Task: estimate the HSE result for MgTeO4 (space group P21/c).
Answer: calculated bandgap energy 3.30 eV

Task: estimate the G0W0 with spin-orbit coupling result for MgZn2P2 (space group P-3m1).
Answer: calculated bandgap energy 1.38 eV

Q: What does G0W0 with spin-orbit coupling give for Ga4SnSb2Se (space group I-42m)?
A: The calculated bandgap energy is 0.49 eV.

Q: What does HSE give for SnCl2F2 (space group C2/c)?
A: The calculated bandgap energy is 4.23 eV.

Task: estimate the HSE result for NaScP2S6 (space group Fdd2).
Answer: calculated bandgap energy 3.84 eV

Task: estimate the HSE06+D3 result for wurtzite-derived Zn2SbN3.
Answer: calculated bandgap energy 1.69 eV
In experiments on Zn2SbN3 (alloy, P63mc), the band gap is 1.55 eV (film, 4.25 K, near-band-edge photoluminescence).

Q: What does r²SCAN give for rhombohedral BiFeO3 (space group R3c)?
A: The calculated bandgap energy is 1.93 eV.

Task: estimate the HSE result for PbSnTeSe (space group R3m).
Answer: calculated bandgap energy 0.41 eV

Q: What does HSE give for thortveitite-type Cd2As2O7?
A: The calculated bandgap energy is 3.71 eV.

Task: estimate the r2SCANh result for Lu12BiSb3O28 (space group C2/m).
Answer: calculated bandgap energy 3.38 eV

Q: What does HSE give for Rb2MoAs2O9 (space group P-1)?
A: The calculated bandgap energy is 4.25 eV.

Q: What does r2SCAN+rVV10 give for Ba3Pb2S7 (space group P2_1/c)?
A: The calculated bandgap energy is 1.48 eV.

Q: What does r2SCAN+rVV10 give for MgZnTeSe (space group I2_12_12_1)?
A: The calculated bandgap energy is 2.02 eV.

Task: estimate the r²SCAN result for CdZn3S4 (space group P-43m).
Answer: calculated bandgap energy 2.29 eV
Experimentally, Cd0.25Zn0.75S (alloy, P63mc) has a band gap of 3.2 eV (film, optical absorption).

Q: What does DD-r2SCANH with spin-orbit coupling give for CuInW2O8 (space group C2/c)?
A: The calculated bandgap energy is 1.60 eV.

Task: estimate the HSE result for Sr16Sc15InO40 (space group Cm).
Answer: calculated bandgap energy 5.35 eV

Task: estimate the DD-r2SCANH with spin-orbit coupling result for Ga7AlO12 (space group P-1).
Answer: calculated bandgap energy 5.86 eV

Q: What does GGA-PBEsol give for Ta4SiC2 (space group Cmcm)?
A: The calculated bandgap energy is 0.00 eV.

Q: What does r²SCAN give for MnCo4Ge6 (space group P-3m1)?
A: The calculated bandgap energy is 0.00 eV.

Q: What does HSE give for AcMgTe (space group I4/mmm)?
A: The calculated bandgap energy is 0.00 eV.

Q: What does HSE06+D3 give for AgIn3As2Te2 (space group C2)?
A: The calculated bandgap energy is 0.66 eV.

Q: What does HSE give for Bi3Ga5O12 (space group Ia-3d)?
A: The calculated bandgap energy is 4.39 eV.

Q: What does r²SCAN give for Co5Al (space group P-62m)?
A: The calculated bandgap energy is 0.00 eV.

Task: estimate the HSE result for Pb4TiO10 (space group P-1).
Answer: calculated bandgap energy 1.29 eV

Task: estimate the HSE result for LaAg3S3 (space group R-3).
Answer: calculated bandgap energy 2.25 eV

Q: What does r2SCAN+rVV10 give for Pb4SnS5 (space group R-3m)?
A: The calculated bandgap energy is 0.31 eV.
Experiment gives Pb0.8Sn0.2S (alloy, Pnma) a band gap of 1.22 eV (295 K, diffuse reflectance).

Q: What does r²SCAN give for Ti4NiSb2 (space group I4/mcm)?
A: The calculated bandgap energy is 0.00 eV.

Q: What does B3LYP give for Cu8InSn3S12 (space group P1)?
A: The calculated bandgap energy is 0.00 eV.

Q: What does r²SCAN give for Sr2VCl6 (space group P321)?
A: The calculated bandgap energy is 2.66 eV.

Q: What does r2SCANh give for Mg8Hg3BeS12 (space group P1)?
A: The calculated bandgap energy is 3.02 eV.

Task: estimate the r²SCAN result for Cd3V2O8 (space group Pmc2_1).
Answer: calculated bandgap energy 3.21 eV

Task: estimate the r²SCAN result for SrPt2 (space group Fd-3m).
Answer: calculated bandgap energy 0.00 eV
Experimentally, it has a band gap of 0 eV (C15, a metal, no gap).